DFT results

A sheet of TaS2 (+4% biaxial strain in its plane) was studied in PBE, where its lowest optical phonon at the zone centre (negative if imaginary) equals 193.3 cm⁻¹.
Within PET-MAD-S 1.6+D3(BJ) (machine-learned potential), cubic BaZrO3 is found to have a lowest optical phonon at the zone centre (negative if imaginary) of 110.4 cm⁻¹.
Hf2SiGe (Pmmm) was studied in PBE, where its lowest optical phonon at the zone centre (negative if imaginary) equals 73.01 cm⁻¹.
Within MACE-MPA-0 (machine-learned potential), Ni4Ti3Al (Im-3m) is found to have a lowest optical phonon at the zone centre (negative if imaginary) of -65.27 cm⁻¹.
KPbCl3 (Pm-3m) was studied in PBEsol, where its lowest optical phonon at the zone centre (negative if imaginary) equals -69.08 cm⁻¹.
Within MACE-MPA-0 (machine-learned potential), Pt2Si3 (P63/mmc) (-0.75% biaxial strain in the (0001) plane) is found to have a lowest optical phonon at the zone centre (negative if imaginary) of 41.41 cm⁻¹.
Within PBE, ordered Si0.5Ge0.25Sn0.25 (Pm) (+3% biaxial strain in the (010) plane) is found to have a lowest optical phonon at the zone centre (negative if imaginary) of 48.75 cm⁻¹.
MgSiN2 (R3m) (+3% biaxial strain in the (0001) plane) was studied in PBE, where its lowest optical phonon at the zone centre (negative if imaginary) equals 212.6 cm⁻¹.
Zn6SeTe5 (P3m1) was studied in Stillinger-Weber (force field), where its lowest optical phonon at the zone centre (negative if imaginary) equals 30.00 cm⁻¹.
An isolated sheet of MoW2S6 was studied in PET-OMAD-S (machine-learned potential), where its lowest optical phonon at the zone centre (negative if imaginary) equals 141.2 cm⁻¹.
rutile GeO2 (P42/mnm) (at 5 GPa) was studied in PBEsol, where its lowest optical phonon at the zone centre (negative if imaginary) equals 142.3 cm⁻¹, its mean electronic relative permittivity equals 4.300 and its long-wavelength refractive index (mean over directions) equals 2.074. Experimentally, GeO2 (P42/mnm) at ambient pressure has an electronic permittivity of 4.4 (along c). Experimentally, GeO2 (crystalline, 6-coordinated Ge, P42/mnm) at ambient pressure has a refractive index of 2.016 (at 589 nm, mean over crystal directions if anisotropic).
Within MACE-MPA-0 (machine-learned potential), KAgBrI (R3m) is found to have a lowest optical phonon at the zone centre (negative if imaginary) of 22.71 cm⁻¹.
GaBAsSb (P3m1) was studied in SevenNet-l3i5 (machine-learned potential), where its lowest optical phonon at the zone centre (negative if imaginary) equals 57.15 cm⁻¹.
ordered In0.5Al1.5O3 (R3) was studied in PBE, where its lowest optical phonon at the zone centre (negative if imaginary) equals 169.2 cm⁻¹.
Within PET-MAD-S 1.6 (machine-learned potential), Ag2Bi2Se3S (Imm2) is found to have a lowest optical phonon at the zone centre (negative if imaginary) of -66.92 cm⁻¹.
Within MACE-MPA-0 (machine-learned potential), ordered HgSe0.5Te0.5 (R3m) (at 3 GPa) is found to have a lowest optical phonon at the zone centre (negative if imaginary) of 17.62 cm⁻¹.